| Compound | Symmetry | Case | Theory | Remark | Result | expt. |
|---|---|---|---|---|---|---|
| orthorhombic Ge2Si | Imma, No. 74 | point defect Al(Ge) (next to 4 Ge), 1/20 substitution | MACE-MPA-0 (machine-learned potential) | - | energy of substitution 0.19 eV | - |
| GaAl2N3 | Cmc21 | neutral Al-on-Ga antisite, 48-atom cell | r2SCAN+D3(BJ) | - | theoretical max. energy gap near EF 4.081 eV; theoretical E_gap (HOMO-LUMO) 4.081 eV | GaAl2N3 (alloy, P63mc): band gap = 4.87 eV (film, optical transmittance and reflectance) |
| α-PbF2 | Pnma | (010) surface, 7.7 Å film | LAK | doubtful: it includes the strain energy of another functional's geometry | E_surf 0.39 J m⁻² | - |
| cubic BaPtAs | P2_13, No. 198 | point defect As(Pt)^0, 24 atoms/cell | PBEsol | - | electronic density of states near the Fermi level (within about 0.4 eV) 0.465 states/eV per atom | - |
| WIrO4 | I41md | neutral W vacancy, 24-atom cell | r2SCAN | - | electronic density of states near the Fermi level (within about 0.4 eV) 0.341 states/eV per atom | - |
| monoclinic ordered Cd0.2Mg0.6Zn0.2O | Cm, No. 8 | - | PBE | - | formation energy from the elements -2.03 eV per atom | - |
| (001)-oriented orthorhombic PtCu4 surface | Immm, No. 71 | 6.5 Å slab | PBE | doubtful: it includes the strain energy of another functional's geometry | E_surf 2.06 J m⁻² | - |
| monoclinic Al6N5P | Cm, No. 8 | point defect V(Al)^0 (site 1 of 6), 36 atoms/cell | r2SCAN | - | total magnetic moment per cell 1 Bohr magnetons | - |
| HfZrGe2O8 | I-4 | - | PBE | doubtful: it includes the strain energy of another functional's geometry | formation energy from the elements -2.64 eV per atom | - |
| MgSb2O6 | P42/mnm | (100) surface, 9.4 Å film | r2SCAN | - | E_vac − E_VBM 8.58 eV | - |
| (010)-oriented monoclinic SnGeSb2Te5 surface | Cm, No. 8 | 6.2 Å slab | HSE06 | - | theoretical minimum direct band gap 1.133 eV | - |
| (100)-oriented orthorhombic NiCuAl surface | Imm2, No. 44 | 4.1 Å slab | LDA | - | electronic density of states near the Fermi level (within about 0.2 eV) 0.870 states/eV per atom | - |
| LaCu3Ni2 | Cmmm | - | PBE | doubtful: it includes the strain energy of another functional's geometry | E_mix (ref. LaNi5 and LaCu5, both P6/mmm) -34.80 meV/atom | - |
| SnSi5Ge6 | C2 | Ga substituting for Sn, 1 in 4 | r2SCAN | - | length of lattice vector a 12.56 Å; cell length b 5.626 Å; lattice parameter c 7.925 Å; average distance from the impurity site to the 4 nearest atoms 2.439 Å; volume change per atom -0.953 % | - |
| (0001)-oriented β-germanium nitride surface | P6_3/m, No. 176 | 4.6 Å slab | HSE06@PBE | - | theoretical minimum direct band gap 1.611 eV | - |
| (111)-oriented cubic lithium arsenide surface | Pm-3m, No. 221 | 4.5 Å slab | MACE-MPA-0 (machine-learned potential) | - | E_surf 0.47 J m⁻² | - |